monoclinic PtPd2NiSi4 (Pm); MACE-MPA-0 (machine-learned potential); lowest zone-center optical phonon frequency (negative if imaginary) 68.84 cm^-1
cubic tungstia (Im-3); DFT (PBE); length of lattice vector a 7.645 Å; ρ 6.893 g/cm3; mean nearest-neighbor separation 1.911 Å; shortest interatomic distance involving W 1.911 Å [measured: WO3 (P21/c): density 7.16 g/cm³ (crystalline, approximate)]
tetragonal Ba3PbHf2O9 (P4/mmm); PBE+rVV10L; mean atomic volume 15.2 Å³/atom
orthorhombic TiMo2 (Fmmm); DFT (PBE); N(E) within ~0.2 eV of E_F 1.045 states/eV per atom; average v_F 4.511 10⁵ m/s
monoclinic HfZr5N6 (C2/m); PET-OMAD-S (machine-learned potential); G_H 137.6 GPa; polycrystalline Young's modulus (Hill) 347.8 GPa; VRH Poisson's ratio 0.264; polycrystalline longitudinal sound velocity 7.106 km s⁻¹; polycrystalline transverse sound velocity 4.024 km s⁻¹; elastic-constant Debye temperature T_D 586.8 K
rock salt calcium monoselenide (Fm-3m), -1.2% uniaxial strain along [111]; DFT (PBEsol) (remark: without LO-TO splitting); highest optical phonon frequency at Γ 184 cm^-1 [measured: unstrained CaSe (Fm-3m): highest zone-centre phonon 168 cm⁻¹ (single crystal, infrared reflection)]
orthorhombic W2Al2BC (Amm2); revPBE; calculated band gap 0.00 eV
orthorhombic PbHgO2 (Pmma); revPBE (remark: doubtful: it relaxed to a cell whose proportions differ from the given one's by over 8%); formation energy -0.59 eV atom⁻¹
Al3Cu (Pm-3m); WC; calculated band gap 0.00 eV
In3GaPSb3 (Pmm2); DFT (PBE); formation energy -0.11 eV atom⁻¹
zinc blende gallium monoarsenide (F-43m), -1.5% biaxial strain in the (110) plane; PBEsol+D3(BJ); total energy per atom referenced to zero strain 5.399 meV atom⁻¹; average of the two in-plane principal stresses (tension taken as positive) -2.502 GPa
cubic titanium orthosilicate (F-43m); PW91 (remark: doubtful); m_h* (harmonic average over directions) 1.678 m₀
AuCu3O8 (Amm2); DFT-LDA (remark: doubtful: it relaxed to a cell whose proportions differ from the given one's by over 8%); N(E) within ~0.4 eV of E_F 0.654 states/eV per atom
orthorhombic CsAsI4 (Cmmm); TPSS; calculated smallest direct gap 1.092 eV
trigonal ordered W0.75Mo0.25S0.5Se1.5 (P3m1), +2.4% uniaxial strain along [11-20], other dimensions held; PBE+D3(BJ) (remark: doubtful); electron effective mass m* 0.48 m₀
tetragonal stannic sulfide (I-42d), +2.4% biaxial strain in the (001) plane; r2SCAN meta-GGA; calculated smallest direct gap 2.388 eV [measured: unstrained SnS2 (P-3m1): smallest direct gap 2.88 eV (optical measurement)]